We ran HISS on Pu2Pt2Ge [P4/mbm] (remark: not the ground state) and found that its net spin moment is 2.04 μB/atom.
We ran r2SCAN on Fe6BSi2 [P-62m] (+1.5% biaxial strain in the (0001) plane) and found that its theoretical VBM–CBM gap is 0.00 eV.
When NdRh2Cd [Pmma] is calculated with MACE-MPA-0 (machine-learned potential) (remark: without LO-TO splitting), the top zone-centre optical mode is 187 cm-1.
We ran PET-OMat-S (machine-learned potential) on Mn₂CuGa [P4/mmm, tetragonal] and found that its Hill shear modulus is 63.22 GPa, its aggregate Young's modulus Y (VRH) is 157.9 GPa, its elastic stiffness coefficient c11 is 168.6 GPa, its elastic stiffness coefficient c12 is 55.97 GPa, its elastic stiffness coefficient c13 is 84.19 GPa and its elastic stiffness coefficient c33 is 159.6 GPa.
We ran r2SCAN on Mg2Ni2Si3 [C2/m] and found that its lattice constant a is 9.181 angstrom, its lattice parameter b is 3.770 angstrom, its cell parameter along the c axis is 6.288 angstrom, its crystal density is 4.280 g/cm³, its average nearest-neighbor distance is 2.375 angstrom and its lattice parameter β (conventional cell) is 116.8 °.
When InAl₂BN₄ [P2/m, monoclinic] is calculated with HSE06, the crystal density is 5.354 g/cm³, the average nearest-neighbor distance is 1.894 angstrom, the lattice constant a is 5.327 angstrom, the lattice parameter b is 2.753 angstrom, the cell parameter along the c axis is 5.531 angstrom and the lattice parameter β (conventional cell) is 115.7 °.
We ran PBEsol+DMFT on FeCo3Au3 [Cm] and found that its maximum dynamically screened moment of a d shell in the paramagnetic state is 2.485 μ_B and its largest unscreened (instantaneous) d-shell local moment is 2.731 μ_B.
We ran r2SCAN+D3(BJ) on C₆H₁₆Cu₂N₂O₁₂ [P1̄, triclinic] (at p = 0.5 GPa) and found that its V/N is 8.6 Å^3/atom. Measurements on C6H16Cu2N2O12 (P-1) at ambient pressure find a volume of 9.22 Å³/atom (293 K, diffraction).